DFT results

1. hcp cobalt (space group P6_3/mmc, #194): DFT (PBE) (remark: without LO-TO splitting) highest phonon wavenumber at q = 0 (without LO–TO splitting) 236 cm⁻¹
2. ScCu2AlO4 (space group P2/m): MACE-MPA-0 (machine-learned potential) (remark: without LO-TO splitting) highest phonon wavenumber at q = 0 (without LO–TO splitting) 691 cm⁻¹
3. diamond cubic tin: DFT (PBE) (remark: without LO-TO splitting) highest phonon wavenumber at q = 0 (without LO–TO splitting) 174 cm⁻¹; vs lab value: Sn (alpha (diamond cubic), Fd-3m): highest zone-centre phonon 196.7 cm⁻¹ (film, 300 K, Raman mapping)
4. O1-nickel dioxide: DFT-LDA (remark: without LO-TO splitting) highest phonon wavenumber at q = 0 (without LO–TO splitting) 663 cm⁻¹
5. SrHCl (space group P4/nmm): PBE+D3(BJ) (remark: without LO-TO splitting) highest phonon wavenumber at q = 0 (without LO–TO splitting) 961 cm⁻¹
6. ScAlN2 (space group R-3m, #166): DFT (PBEsol) (remark: without LO-TO splitting) highest phonon wavenumber at q = 0 (without LO–TO splitting) 681 cm⁻¹
7. IrNi3Si8 (space group P4/mmm, #123): MACE-MPA-0 (machine-learned potential) (remark: without LO-TO splitting) highest phonon wavenumber at q = 0 (without LO–TO splitting) 338 cm⁻¹
8. PdIn (space group Pm-3m, #221), biaxially strained by +3% in the (001) plane: PET-MAD-S 1.6 (machine-learned potential) (remark: without LO-TO splitting) highest phonon wavenumber at q = 0 (without LO–TO splitting) 131 cm⁻¹
9. cubic perovskite lead metastannate: DFT (PBEsol) (remark: without LO-TO splitting) highest phonon wavenumber at q = 0 (without LO–TO splitting) 677 cm⁻¹
10. TiAlO3 (space group R3c): MACE-MPA-0 (machine-learned potential) (remark: without LO-TO splitting) highest phonon wavenumber at q = 0 (without LO–TO splitting) 678 cm⁻¹
11. titanium nitride, biaxially strained by -1% in the (001) plane: MEAM (force field) (remark: without LO-TO splitting) highest phonon wavenumber at q = 0 (without LO–TO splitting) 500 cm⁻¹
12. SnPbGe2 (space group R3m, #160): vdW-DF2 (remark: without LO-TO splitting) highest phonon wavenumber at q = 0 (without LO–TO splitting) 172 cm⁻¹
13. ZrTi3O8 (space group P2, #3): DFT (PBEsol) (remark: without LO-TO splitting) highest phonon wavenumber at q = 0 (without LO–TO splitting) 794 cm⁻¹
14. hcp iridium (space group P6_3/mmc, #194), biaxially strained by -3% in the (0001) plane: TPSS (remark: without LO-TO splitting) highest phonon wavenumber at q = 0 (without LO–TO splitting) 193 cm⁻¹
15. Mg2CdZnO4 (space group P4mm, #99): SevenNet-l3i5 (machine-learned potential) (remark: without LO-TO splitting) highest phonon wavenumber at q = 0 (without LO–TO splitting) 542 cm⁻¹
16. gallium nitride: DFT (PBE) (remark: without LO-TO splitting) highest phonon wavenumber at q = 0 (without LO–TO splitting) 654 cm⁻¹; vs lab value: highest zone-centre phonon 692 cm⁻¹ (300 K, inelastic x-ray scattering)
17. LiCuIn2Se4 (space group I-4, #82): DFT (PBE) (remark: without LO-TO splitting) highest phonon wavenumber at q = 0 (without LO–TO splitting) 337 cm⁻¹
18. CaF2-type nickel disilicide, -3% axial strain along [110] at fixed cross-section: GFN1-xTB (tight binding) (remark: without LO-TO splitting) highest phonon wavenumber at q = 0 (without LO–TO splitting) 234 cm⁻¹
19. InGaAl2Sb4 (space group Pmm2), at 4 GPa: DFT (PBEsol) (remark: without LO-TO splitting) highest phonon wavenumber at q = 0 (without LO–TO splitting) 339 cm⁻¹
20. Ba2ZrTiO6 (space group P4mm), +2% uniaxial strain along [100]: DFT-LDA (remark: without LO-TO splitting) highest phonon wavenumber at q = 0 (without LO–TO splitting) 753 cm⁻¹
21. niobium phosphide (space group I4_1md, #109), pressurized to 7.5 GPa: MACE-MPA-0 (machine-learned potential) (remark: without LO-TO splitting) highest phonon wavenumber at q = 0 (without LO–TO splitting) 308 cm⁻¹; vs lab value: NbP (I41md) at ambient pressure: highest zone-centre phonon 391 cm⁻¹ (single crystal, Raman at room temperature)
22. YAl3Ga2N6 (space group P3m1, #156), -3.6% (0001) biaxial strain, out-of-plane dimension fixed: DFT (PBEsol) (remark: without LO-TO splitting) highest phonon wavenumber at q = 0 (without LO–TO splitting) 793 cm⁻¹
23. CoPd2Ni (space group P3m1, #156): EAM (force field) (remark: without LO-TO splitting) highest phonon wavenumber at q = 0 (without LO–TO splitting) 276 cm⁻¹
24. anatase hafnium oxide: DFT-LDA (remark: doubtful; without LO-TO splitting) highest phonon wavenumber at q = 0 (without LO–TO splitting) 676 cm⁻¹; vs lab value: HfO2 (P21/c): highest zone-centre phonon 773 cm⁻¹ (Raman scattering)